Calculated properties

formula  space group  observed  theory  result
CuS  P-3m1  CuS (P63/mmc): volume 16.96 Å³/atom (295 K, diffraction)  r2SCAN+rVV10  mean atomic volume 16.6 Å³/atom
RhMgSb  F-43m  -  phonons alone in r2SCAN, at 300 K  electron λ_mfp (300 K, r2SCAN) 7.4 nm